Computed values

Al3NP2 [P3m1] by PET-OMAD-S (machine-learned potential) → bulk elastic modulus 99 GPa
Ir3Pd [Pm-3m] by PET-OMAD-S (machine-learned potential) → bulk elastic modulus 329 GPa
AlB2-type ScB2 [P6/mmm], at 20 GPa by PBEsol → bulk elastic modulus 274 GPa; vs experiment: ScB2 (P6/mmm): bulk modulus 196 GPa (powder, high-pressure X-ray diffraction)
Al4P3As [P-4m2] by PET-MAD-S 1.6 (machine-learned potential) → bulk elastic modulus 76 GPa
BaAlGa [P-6m2] by PET-OMAD-S (machine-learned potential) → bulk elastic modulus 35 GPa
B2 OsSi by PBEsol → bulk elastic modulus 318 GPa
HfRuN [P3m1] by PBEsol → bulk elastic modulus 221 GPa
half-Heusler LuPdSb [F-43m] by LDA → bulk elastic modulus 114 GPa
HfSiC2 [P3m1], uniaxial strain ε = -1.6% along [1-100] by PBEsol → bulk elastic modulus 175 GPa
CuPt [P4/mmm] by PET-OMAD-S (machine-learned potential) → bulk elastic modulus 198 GPa
BeZnS2 [P3m1] by PET-OMAD-S (machine-learned potential) → bulk elastic modulus 85 GPa
gamma-CuBr [F-43m], at a pressure of 1 GPa by PBEsol → bulk elastic modulus 60 GPa; vs experiment: CuBr (F-43m) at ambient pressure: bulk modulus 38.7 GPa
LuHf2B6 [R-3m] by PET-OMAD-S (machine-learned potential) → bulk elastic modulus 250 GPa
Au [Fm-3m] by PBEsol → bulk elastic modulus 175 GPa; vs experiment: bulk modulus 173.5 GPa (single crystal, from literature single-crystal elastic constants)
hcp Mg [P63/mmc], at 0.5 GPa by PET-OMAD-S (machine-learned potential) → bulk elastic modulus 37 GPa; vs experiment: Mg (P63/mmc) at ambient pressure: bulk modulus 34.6 GPa (single crystal, from single-crystal elastic constants)
ordered Rb0.75K0.25Cl [Pm-3m] by PBEsol → bulk elastic modulus 17 GPa; vs experiment: Rb0.75K0.25Cl (alloy, rock salt, Fm-3m): bulk modulus 16.49 GPa (single crystal, 300 K, adiabatic, resonance)
MgS [P63mc] by PBEsol → bulk elastic modulus 58 GPa; vs experiment: MgS (Fm-3m): bulk modulus 78.9 GPa (powder, high-pressure equation of state)
In2AlSbAs2 [I-4m2] by PET-OMAD-S (machine-learned potential) → bulk elastic modulus 51 GPa
HfTi3N2 [Amm2] by PBEsol → bulk elastic modulus 213 GPa
Hf4CN3 [Pm-3m] by PBEsol → bulk elastic modulus 285 GPa
Al [Fm-3m], at a pressure of 12 GPa by LDA → bulk elastic modulus 135 GPa; vs experiment: Al (Fm-3m) at ambient pressure: bulk modulus 75 GPa (adiabatic)
rock-salt TiN [Fm-3m], at 10 GPa by PBEsol → bulk elastic modulus 344 GPa; vs experiment: TiN (rock salt (B1), Fm-3m) at ambient pressure: bulk modulus 288 GPa
2H-AgInO2 [P63/mmc] by PET-OMAD-S (machine-learned potential) → bulk elastic modulus 120 GPa
BeZn2Se3 [I-4m2] by PET-OMAD-S (machine-learned potential) → bulk elastic modulus 67 GPa
HfSc3N4 [Pm-3m] by PET-OMAD-S (machine-learned potential) → bulk elastic modulus 206 GPa
TaP [I41md] by PET-OMAD-S (machine-learned potential) → bulk elastic modulus 202 GPa; vs experiment: bulk modulus 225 GPa (synchrotron XRD in a diamond anvil cell)
Pt3Al [I4/mcm] by PBEsol → bulk elastic modulus 250 GPa
NaMgAs [P4/nmm] by PBEsol → bulk elastic modulus 35 GPa
hexagonal TiB2 by PBEsol → bulk elastic modulus 266 GPa; vs experiment: bulk modulus 250 GPa (single crystal, 300 K, rectangular parallelepiped resonance)
defect chalcopyrite HgGa2Se4 by PBEsol → bulk elastic modulus 37 GPa; vs experiment: bulk modulus 39 GPa (powder, high-pressure XRD to 13.2 GPa in methanol-ethanol)
rock-salt SrS by PBEsol → bulk elastic modulus 53 GPa; vs experiment: bulk modulus 58 GPa (powder)
trigonal SrGe2 by PET-OMAD-S (machine-learned potential) → bulk elastic modulus 47 GPa